DFT results

HgCd2Br6 (space group C2/m) / r2SCAN+rVV10 / mean atomic volume: 29.0 Å³ per atom
AlB2-type ScB2 / DFT (r2SCAN) / enthalpy of formation: -0.90 eV/atom [observed: formation enthalpy = -307 kJ/mol (298 K, solute-solvent drop calorimetry)]
Tl2SeS2 (space group Imm2) / DFT (r2SCAN) (remark: without LO-TO splitting) / top zone-centre optical mode: 349 cm⁻¹
c-Na3SbS4 / DFT (r2SCAN) / r2SCAN-calculated ε_inf: 4.37